Calculated properties

compound & symmetry & case & functional & remark & result & measured \\
\hline
Hg1 Pb1 S2 & No. 187 & - & rev-vdW-DF2 & - & cell volume per atom 32.5 A^3/atom & - \\
Sr2HfSnO6 & I4/m & - & PBEsol & - & static relative permittivity 23.8 & - \\
In1 Pd1 Sn4 Y2 & No. 123 & +3% [110] uniaxial strain, lateral dimensions fixed & PBEsol & - & avg. NN distance r_NN 3.129 Å; shortest center-to-vertex distance in the Y coordination polyhedron 3.087 Å; longest Y bond length in the first coordination shell 3.351 Å & - \\
tantalum arsenide & No. 186 & - & r²SCAN & - & calculated energy gap 0.00 eV & - \\
scheelite-type NaO4I & - & biaxial ε_∥ = +1.5%, (001) plane & PBE & doubtful & directionally averaged hole effective mass (harmonic mean) 4.911 m0 & - \\
SnSSe & - & sheet, +1.6% biaxial strain in its plane & PBE+rVV10L & - & lowest Γ-point phonon frequency excluding acoustic modes (imaginary reported as negative) 129.3 1/cm & - \\
antimony & No. 194 & - & SCAN & doubtful: it includes the strain energy of another functional's geometry & ΔE relative to Pm-3m 107.2 meV per atom & - \\
Ge3 Si2 Sn3 & No. 156 & biaxial ε_∥ = -0.5%, (11-20) plane & SevenNet-0 (machine-learned potential) & - & strain energy 0.278 meV per atom; direction-averaged in-plane stress σ_ip (positive for tension) -0.322 GPa & - \\
Hf1 Mo2 N3 & No. 187 & - & PET-MAD-S 1.6 (machine-learned potential) & - & formation enthalpy -0.81 eV/atom & - \\
PtSiCSn & P3m1 & +0.75% biaxial strain in the (0001) plane & r²SCAN+rVV10 & - & density of states N(E) averaged over approximately E_F ± 0.2 eV 0.279 states/eV per atom & - \\
Co1 Mo1 Ti2 & No. 10 & - & PBEsol & - & cell volume per atom 14.0 A^3/atom & - \\
C14 HfAl2 & - & biaxial ε_∥ = +0.8%, (0001) plane & PBE & - & calculated energy gap 0.00 eV & - \\
Ga1 N2 Sc1 & No. 123 & same cell size and shape as ScInN2 & PBEsol & - & stiffness matrix element C44 126.9 GPa & - \\
F6 K1 Tl2 V1 & No. 2 & - & PBE+U & - & net spin moment 0.20 μB/atom & - \\
lanthanum gallate & No. 74 & -0.75% [001] uniaxial strain & MACE-MPA-0+D3(BJ) (machine-learned potential) & - & strain energy 0.542 meV per atom; uniaxial normal stress (compression negative) -1.952 GPa & - \\
Co2FeTl & Fm-3m & - & PBE & - & calculated energy gap 0.00 eV & - \\
BaPbF4 & R-3m & - & SevenNet-l3i5 (machine-learned potential) & - & bulk modulus B_0 62 GPa & - \\
Sc2Al3BN6 & Cm & - & LDA & doubtful: it includes the strain energy of another functional's geometry & formation enthalpy -1.62 eV/atom & - \\
Bi1 Li2 Nb1 O6 & No. 146 & +1% [0001] uniaxial strain & LAK & - & electron band mass 0.70 m0 & - \\
hafnium titanate & No. 166 & at 20 GPa & PBEsol & - & electron band mass 0.85 m0 & - \\
Hf1 O4 Sn1 & No. 65 & biaxial ε_∥ = +3%, (001) plane & PBEsol & - & calculated energy gap 1.85 eV & - \\
C2 Hf1 Ta1 & No. 123 & - & PBE & - & density of states N(E) averaged over approximately E_F ± 0.2 eV 0.271 states/eV per atom; average v_F 7.937 10⁵ m/s & - \\
In1 N4 Sc3 & No. 187 & shear strain of +0.75% between the [11-20] and [0001] directions & HSE06+D3(BJ)-ATM & - & calculated E_g (direct) 2.186 eV & - \\
Al1 B1 N4 Y2 & No. 8 & at 2.5 GPa & r²SCAN & - & electron band mass 0.39 m0 & - \\
lead(II) oxide & - & isolated sheet, uniaxial ΔL/L_0 = +1.5% along the in-plane direction orthogonal to a shortest lattice vector & PBE & - & IP 4.50 eV & - \\
YAl2N3 & P3m1 & - & LDA & - & lowest Γ-point phonon frequency excluding acoustic modes (imaginary reported as negative) 80.13 1/cm & - \\
Hf1 Mo2 N4 W1 & No. 10 & biaxial ε_∥ = +0.5%, (100) plane & vdW-DF-cx & - & calculated energy gap 0.00 eV & - \\
Pt2CuIn & P4/mmm & +1% uniaxial strain along [100] & PW91 & - & density of states N(E) averaged over approximately E_F ± 0.2 eV 0.268 states/eV per atom & - \\
barium zirconium sulfide & No. 194 & - & PBE & - & crystallographic density D_x 4.165 g/cm³; avg. NN distance r_NN 2.741 Å; lattice constant a 6.918 Å; lattice parameter c 6.247 Å; average of the 2 shortest interatomic distances from the S site 2.562 Å & - \\
rock-salt barium telluride & No. 225 & -2.4% [001] uniaxial strain & PET-OMat-S (machine-learned potential) & - & strain energy 5.696 meV per atom; uniaxial normal stress (compression negative) -1.791 GPa & - \\
Ir1 Mo1 Ru5 W1 & No. 38 & shear strain of +2.4% between the [100] and [001] directions & r²SCAN & - & avg. NN distance r_NN 2.655 Å; shortest center-to-vertex distance in the W coordination polyhedron 2.666 Å; longest W bond length in the first coordination shell 2.764 Å & - \\
open-framework silicon (Si24) & - & - & LDA & - & cell volume per atom 21.1 A^3/atom & Si (Fd-3m): volume = 20.02 Å³/atom (diffraction) \\